Q: What does DFT (r2SCAN) give for the (113) face of tetragonal YZrRu2 (space group P4/mmm, No. 123)?
A: The surface energy σ is 2.14 J/m2.

Task: estimate the DFT (r2SCAN) result for the (112) surface of Zr15WO32 (space group I-42m).
Answer: surface energy σ 1.28 J/m2

Q: What does DFT (r2SCAN) give for trigonal Hf3TaAl2C2 (space group P3m1, No. 156)?
A: The ρ is 10.39 g/cc, the signed distance to the hull of all other phases (positive above) is 38 meV per atom, the cohesive energy per atom is 6.91 eV per atom and the DOS(EF) is 0.31 per eV per atom.

Task: estimate the DFT (r2SCAN) result for YBiV2O8 (space group I-4m2).
Answer: r2SCAN-calculated ε_inf 4.66

Task: estimate the DFT (r2SCAN) result for the (102) face of monoclinic SmCuS2 (space group P2_1/c, No. 14) (remark: 4f levels left out).
Answer: valence band maximum below the vacuum level 4.71 eV

Task: estimate the DFT (LDA) result for Ti2ZnN MAX phase.
Answer: bulk elastic modulus 164 GPa

Q: What does DFT (r2SCAN) give for tetragonal ordered CdGe0.5Si0.5As2 (space group I-4, No. 82)?
A: The E_form is -0.18 eV per atom.

Task: estimate the DFT (r2SCAN) result for K2Sr3Br8 (space group C2).
Answer: bulk elastic modulus 14 GPa

Q: What does DFT (r2SCAN) give for a dilute Se impurity in trigonal Ti6CN (space group P-31c, No. 163)?
A: The heat of solution of selenium on the carbon sublattice is -1.40 eV, the ΔH_sol(Se on C site) at saturation is 1.43 eV and the ΔV per Se-for-C substitution is 14.1 Å^3.

Q: What does DFT (r2SCAN) give for orthorhombic Pr2Ti3O8Br2 (space group Pbcn, No. 60) (remark: 4f moments left out)?
A: The net magnetic moment μ is 0.00 μB/atom.

Q: What does r²SCAN+U give for triclinic BaV13O18 (space group P1, No. 1)?
A: The mean atomic volume is 10.8 Å³ per atom.
In the lab, BaV13O18 (R-3) shows a volume of 10.09 Å³/atom (diffraction).

Task: estimate the DFT (r2SCAN) result for the (001) surface of Ag2MgSiS4 (space group I-42m).
Answer: surface energy σ 0.40 J/m2

Task: estimate the DFT (r2SCAN) result for the (131) face of orthorhombic Ti3AlN (space group Cmcm, No. 63).
Answer: surface energy σ 2.34 J/m2

Task: estimate the DFT (r2SCAN) result for orthorhombic ZrMnIr (space group Cmcm, No. 63).
Answer: net magnetic moment μ 0.05 μB/atom

Q: What does hybrid DFT (HSE06) give for monoclinic Na2TeO3 (space group P2_1/c, No. 14)?
A: The calculated Eg is 4.54 eV.

Q: What does a hydrogen-like model (on r²SCAN+rVV10's band mass) give for Zn on As's site in GeAs2Se4 (space group R-3m) (remark: a hydrogen-like estimate)?
A: The acceptor ionization energy ΔEA from the valence band edge is 0.00 eV and the distance of the deepest charge transition level from the closer band edge is 0.00 eV.